First-principles data

| crystal | symmetry | system | method | remark | result | experiment |
|---|---|---|---|---|---|---|
| C54 titanium disilicide | Fddd, no. 70 | (100) facet, t_film = 4.8 Å | PBEsol | - | WF 3.96 eV | TiSi2 (Fddd): work function = 3.95 eV |
| MgZnO2 | R3m, no. 160 | (11-20) facet, t_film = 9.7 Å | GLLB-SC | - | calculated energy band gap 4.43 eV | Mg0.5Zn0.5O (alloy): band gap = 4.5 eV (film, metastable solid solution) |
| Hf2VSe6 | - | freestanding sheet | PBEsol | - | magnetic moment 0.13 μB per atom | - |
| HfZrO4 | I41/a | neutral Hf vacancy, 24-atom cell | PBE | - | calculated largest eigenvalue gap in the neighborhood of the Fermi level 3.799 eV; calculated highest occupied to lowest unoccupied eigenvalue gap 0.000 eV | - |
| hafnia (HfO2) | P42/nmc, no. 137 | (100) facet, t_film = 5.3 Å | HSE06@PBE | - | EA 1.58 eV | HfO2 (phase not stated): electron affinity = 2.7 eV |
| TiTaSi4 | F222, no. 22 | - | PBEsol | - | electronic density of states near the Fermi level (within about 0.4 eV) 0.276 states/eV per atom | - |
| SbNbSe4 | - | Sb-site Pb in a sheet, +3% in-plane biaxial strain, 16.7% Pb doping | PBE | - | WF 5.47 eV | - |
| Ti2CTe2 | I4/mmm, no. 139 | Te-site As, sublattice concentration 1/10 | SevenNet-l3i5 (machine-learned potential) | doubtful: it includes the strain energy of another functional's geometry | substitution energy 1.02 eV | - |
| cobalt(II) selenide (CoSe) | P63/mmc, no. 194 | (11-20) facet, t_film = 7.1 Å | PBE | doubtful: it includes the strain energy of another functional's geometry | surface energy σ -0.18 J/m2 | - |
| Ge3Si3N8 | Cc, no. 9 | Ge-site Sb (site 1 of 3), sublattice concentration 1/6 | PBEsol | doubtful: it includes the strain energy of another functional's geometry | substitution energy 3.31 eV | - |
| Hf3ZrO8 | Pmm2, no. 25 | neutral missing Hf atom (site 1 of 2), 24-atom host supercell, chemical potentials taken from the elemental phases | PBEsol | doubtful | formation energy E_f 17.10 eV | - |
| tantalum nickel sulfide (Ta2NiS5) | Cmcm, no. 63 | freestanding sheet, layer number N = 1 | PET-MAD-S 1.6+D3(BJ) (machine-learned potential) | - | energy of cleavage 0.41 J/m2 | - |
| bismuth oxyselenide (Bi2O2Se) | I4/mmm, no. 139 | - | LAK | - | calculated energy band gap 1.01 eV | - |
| K6Si2O7 | P21/c | neutral K vacancy (site 2 of 3), 30-atom cell | LDA | - | M_tot per cell 0.997 μB; largest local magnetic moment (spin contribution) 0.088 μB | - |
| delta-hafnium mononitride | - | (001) facet, t_film = 6.8 Å | PBE | - | average nearest-neighbor distance 2.210 Å; vertical distance between the film's topmost and bottommost nuclei 4.730 Å; closest atom–atom distance 2.142 Å | - |
| zinc-blende aluminum arsenide | F-43m, no. 216 | neutral native Al interstitial, 54-atom supercell, Al-rich conditions | PBE | doubtful: it includes the strain energy of another functional's geometry | formation energy E_f 3.53 eV | - |
| In5AlP4As2 | Cm | Sn substituting for In (site 5 of 5), 1 in 15 | PBE+D3(BJ) | doubtful: it includes the strain energy of another functional's geometry | substitution energy 0.92 eV | - |
| CsBi2 | Fd-3m, no. 227 | Bi-site Cd, sublattice concentration 1/16 | LDA | doubtful: it includes the strain energy of another functional's geometry | substitution energy 0.52 eV | - |
| KInTe2 | I4/mcm, no. 140 | In-site Pb, sublattice concentration 1/8 | PBEsol | - | substitution energy 0.81 eV | - |
| TlGaTeSe | Ima2, no. 46 | - | WC | doubtful: the gap is so narrow that the bands may be inverted | hole effective mass (harmonic mean over directions) 0.387 m_0 | - |
| MnP-type nickel monosilicide | Pnma, no. 62 | - | r2SCAN | - | cell volume per atom 11.9 Å³ per atom | volume = 12.09 Å³/atom (diffraction) |
| Sr4Hf3ZrO12 | P4/m, no. 83 | - | PBEsol | - | cell volume per atom 13.5 Å³ per atom | - |
| hcp iron | - | (10-10) facet, t_film = 12.8 Å | revPBE | doubtful: it includes the strain energy of another functional's geometry | surface energy σ 3.42 J/m2 | Fe (Im-3m): mean surface energy = 1.95 J/m² |
| WGeSi | I4mm, no. 107 | - | MACE-MPA-0 (machine-learned potential) | - | cell volume per atom 14.4 Å³ per atom | - |